DFT results

crystal  space group  system  method  result  experimental value
Ba5Pt2Cd  I4/mcm  -  DFT-r2SCAN  atomic volume 38.0 Å3/atom  -
ZrNb2B6  P6/mmm  -  DFT-PBE  mass density 6.58 g cm⁻³; formation energy with respect to competing phases -4 meV atom⁻¹; cohesive energy Ec 7.24 eV per atom; DOS at the Fermi level 0.24 per eV per atom  -
K₂PtP₂  Cmcm  compare: mixture  PBE against the same mixture  E(compound) − E(competing-phase mixture) in DFT-PBE 16 meV atom⁻¹  -
NbAu₂Zn  Fm3̄m  -  DFT-r2SCAN  formation energy from the elements -0.07 eV per atom  -
lithium hexafluorostannate  P3̄1m  -  DFT-PBE  mass density 4.01 g cm⁻³; cohesive energy Ec 4.21 eV per atom  -
MnCoSi  P-62m  -  DFT-r2SCAN  atomic volume 11.8 Å3/atom  MnCoSi (Pnma): volume = 12.34 Å³/atom (diffraction)
AgBi₂O₂I₃  P4/nmm  -  DFT-HSE06  calculated band gap 1.36 eV  -
Rh₂CdTe  Fm3̄m  -  the learned potential PET-MAD, at its own relaxed structure and not DFT's  volume from machine-learning force field relaxation without DFT refinement 17.17 Å3/atom; ML-potential formation energy at its own relaxed geometry -0.045 eV per atom; ML-predicted energy above hull at the ML-relaxed geometry 246 meV atom⁻¹  -
CrVMo₂O₆  R3̄  -  r²SCAN+U  formation energy from the elements -2.18 eV per atom  -
TaRu  P2/m  -  DFT-PBE  atomic volume 16.0 Å3/atom  TaRu (P4/mmm): volume = 15.79 Å³/atom (diffraction)
KSrSb  P4/nmm  -  DFT-HSE06  calculated band gap 1.80 eV  -
PbO  Pmn21  -  HSE06+D3  atomic volume 18.1 Å3/atom  PbO (P4/nmm): volume = 19.64 Å³/atom (diffraction)
AlMoO₄  P1̄  -  DFT-r2SCAN  calculated band gap 0.74 eV  -
CeMg₂Cd₃Zn  Fmm2  -  DFT-PBE  calculated band gap 0.00 eV  -
lead(II) carbonate  P2₁2₁2₁  -  DFT-HSE06  calculated band gap 5.15 eV  PbCO3 (Pnma): band gap = 4.4 eV
EuPdGa  Pnma  -  DFT-r2SCAN  formation energy from the elements -0.78 eV per atom  -
Ni₃MnO₄  Pm3̄m  -  r²SCAN+U  calculated Eg (direct) 1.76 eV  -
MgNi3B2  P6/mmm  -  DFT-r2SCAN  formation energy from the elements -0.31 eV per atom  -
CrBO3  R-3c  double counting: following, kelvin: 600  PBEsol+DMFT at 600 K, paramagnetic  Eg (DMFT, paramagnetic) 3.0 eV; largest long-lived local moment of the paramagnet along a single axis from dynamical mean-field theory 3.0 μB; largest equal-time local moment along one axis in DMFT 3.10 μB  -
K₂NaIF₂  P4/mmm  compare: mixture  DFT-PBEsol  V0 (PBEsol) 22.95 Å3/atom; PBEsol formation energy -2.272 eV per atom  -
Tl₄(SeO₃)(SeO₄)  Cm  -  r²SCAN+rVV10  mass density 7.14 g cm⁻³; cohesive energy Ec 3.60 eV per atom  -
VCr2Ge2  Pbcm  -  DFT-r2SCAN  atomic volume 15.0 Å3/atom  -
RbMn3O6  C2/m  -  DFT-r2SCAN  atomic volume 12.2 Å3/atom  -
HfTiB₂Bi₂  P3̄m1  -  the learned potential PET-MAD, at its own relaxed structure and not DFT's  volume from machine-learning force field relaxation without DFT refinement 18.49 Å3/atom; ML-potential formation energy at its own relaxed geometry -0.583 eV per atom; ML-predicted energy above hull at the ML-relaxed geometry 67 meV atom⁻¹  -